PET-OMAD-S+D3(BJ) (machine-learned potential) gives ZnGeN2 in P3m1 a V/N of 11.3 Å^3/atom. Experiment gives ZnGeN2 (Pna21) a volume of 11.40 Å³/atom (diffraction).

MACE-MPA-0 (machine-learned potential) predicts that copper monotelluride in P6₃/mmc (remark: doubtful: it includes the strain energy of another functional's geometry) has an E_form of 0.02 eV/atom. As measured, CuTe (Pmmn) has a formation enthalpy of -23.19 kJ/mol, or -0.1202 eV/atom (powder, 298 K, high-speed emf).

GLLB-SC predicts that tetragonal perovskite lead titanate (+1.5% uniaxial strain along [110]) has a hole effective mass mh* harmonically averaged over directions of 0.694 m_0.

MACE-MPA-0 (machine-learned potential) gives AlB₃N₄ in P-43m a V/N of 7.1 Å^3/atom.

HSE06@PBE predicts that KBaSnNbO6 in F-43m has a calculated smallest valence-to-conduction band gap at the same k-point of 5.180 eV.

HSE03 predicts that a 2D sheet of nickel oxide (+1.5% biaxial strain in its plane) (remark: doubtful: the run may have ended in a false, metastable or unconverged electronic or spin state) has a calculated bandgap of 0.00 eV.

PBE+D3(BJ) gives Zn4SiGe3N8 in P1 an electron effective mass m* of 0.23 m_0.

DFT-PBEsol predicts that hcp sodium (remark: doubtful) has a transverse sound velocity vt of the polycrystalline aggregate of 1.542 km s⁻¹ and a Debye temperature from elastic constants of 155.9 K. Experiment gives it a Debye temperature of 159 K (hcp, calorimetric). Experiment gives Na (Im-3m) a transverse speed of sound of 1620 m/s (at 12 MHz).

SCAN gives Cd₃B₂Si₃C₂ in P-6m2 (remark: doubtful: it includes the strain energy of another functional's geometry) an E_form of 0.75 eV/atom.

DFT (r2SCAN) predicts that Ruddlesden-Popper barium orthoplumbate in I4/mmm has a calculated bandgap of 1.66 eV. Experimentally, it has a band gap of 1.7 eV (tetragonal, powder).

DFT-PBE predicts that hafnium nitride in Fm-3m (at 9 GPa) has a D(EF) of 0.296 states/eV per atom and an avg. Fermi velocity vF of 11.13 10⁵ m/s.

DFT (LDA) predicts that NaGa4 in I4/mmm (-0.5% uniaxial strain along [001]) has a calculated bandgap of 0.00 eV.

DFT-PBE gives W₃Ni₂Al₄ in C222 (at 2.5 GPa) a calculated bandgap of 0.00 eV.

SevenNet-0 (machine-learned potential) gives Sn₂GeC in P-4m2 (remark: doubtful: it relaxed to a cell whose proportions differ from the given one's by over 8%) a V/N of 22.0 Å^3/atom.

PBE+U gives Li₂VOF₅ in P3₁ a lattice constant a of 4.961 Å and a lattice parameter c of 13.42 Å.

PET-OMat-S (machine-learned potential) predicts that NaLiS₂ in P3m1 has a V/N of 19.7 Å^3/atom.

DFT-PBE predicts that thallium arsenic selenide in R3m (+1% biaxial strain in the (10-10) plane) has a lowest optical-branch frequency at the BZ center (negative for an imaginary mode) of 17.20 cm-1.

DFT-PBEsol gives CoInNi in P3m1 a density of 9.181 g cm⁻³, a mean nearest-neighbour (NN) spacing of 2.494 Å, a lattice constant a of 2.839 Å, a lattice parameter c of 6.023 Å and an average In-site bond length (12 nearest neighbors) of 2.765 Å.

DFT (r2SCAN) gives HZO in Pc (remark: without LO-TO splitting) a maximum zone-center phonon frequency (no LO-TO splitting) of 759 cm-1.

SevenNet-l3i5 (machine-learned potential) predicts that lanthanum yttrium oxide in P3m1 has a V/N of 15.3 Å^3/atom.

PET-MAD-S 1.6+D3(BJ) (machine-learned potential) predicts that hafnium disulfide in Fd-3m (-2% biaxial strain in the (111) plane) has a total energy per atom referenced to zero strain of 6.721 meV atom⁻¹ and a mean in-plane stress σ∥ (positive = tensile) of -2.480 GPa.

DFT-PBEsol predicts that Fe₂CoNiB₄ in Pm has a V/N of 7.7 Å^3/atom.

DFT-PBEsol predicts that Ga₃P₂As in P3m1 (-1.6% biaxial strain in the (0001) plane) has a (0001) out-of-plane strain of 0.739 %.

PET-OMat-S (machine-learned potential) predicts that Li6CoSb2 in P-62m has a C44 of 6.37 GPa, a Poisson's ratio (Voigt–Reuss–Hill average) of 0.308, a polycrystalline longitudinal sound velocity of 3.810 km s⁻¹, a transverse sound velocity vt of the polycrystalline aggregate of 2.008 km s⁻¹ and a Debye temperature from elastic constants of 255.3 K.

r2SCAN+D3(BJ) gives MgCdPI in P3m1 an electron effective mass m* of 0.12 m_0.

PET-OMat-S (machine-learned potential) predicts that antifluorite magnesium plumbide (+2% uniaxial strain along [110]) has a total energy per atom referenced to zero strain of 1.802 meV atom⁻¹ and a uniaxial stress (tension positive) of 1.070 GPa.

DFT-PBE predicts that HfWTi₂O₈ in P-4m2 (+3% biaxial strain in the (110) plane) has a largest atomic spin magnetic moment of 0.518 μB, a total energy per atom referenced to zero strain of 9.365 meV atom⁻¹ and a mean in-plane stress σ∥ (positive = tensile) of 4.315 GPa.

rev-vdW-DF2 predicts that SnSb₂S₂Te₂ in R3m (+2.4% biaxial strain in the (0001) plane, other dimensions held) has a total energy per atom referenced to zero strain of 10.09 meV atom⁻¹ and a mean in-plane stress σ∥ (positive = tensile) of 2.319 GPa.

DFT-PBEsol predicts that WTaSi₂ in Pmc2₁ has a V/N of 14.6 Å^3/atom.

EAM (force field) gives Fe₂PtNi₉ in P4/mmm (+2% biaxial strain in the (001) plane) a total energy per atom referenced to zero strain of 3.617 meV atom⁻¹ and a mean in-plane stress σ∥ (positive = tensile) of 2.338 GPa.

DFT (r2SCAN) predicts that Ba₂TiSnO₆ in Fm-3m has a V/N of 13.4 Å^3/atom.

DFT-PBE gives CdZn5O6 in P3m1 (+0.5% biaxial strain in the (0001) plane) (remark: doubtful: the gap is so narrow that the bands may be inverted) a hole effective mass mh* harmonically averaged over directions of 0.317 m_0.